wurtzite CdS (space group P63mc), at 4 GPa | GGA-PBEsol (remark: without LO-TO splitting) | top zone-centre optical mode 322 cm-1 [measured: CdS (F-43m): highest zone-centre phonon = 246 cm⁻¹ (film, 4.1 nm, 100 K, in situ resonant Raman)]
CdAg (space group #221) | GGA-PBEsol | bulk modulus K 97 GPa
cubic Laves phase YIr2 | GGA-PBEsol | DOS within ~0.2 eV of EF 0.606 states/eV per atom | free-carrier plasma energy averaged over all directions 2.485 eV | ⟨ρλ⟩ (orientational average) 25.03 10⁻¹⁶ Ω m²
KZnAs (space group P-6m2) | GW (G0W0@PBEsol) | theoretical electronic band gap 0.98 eV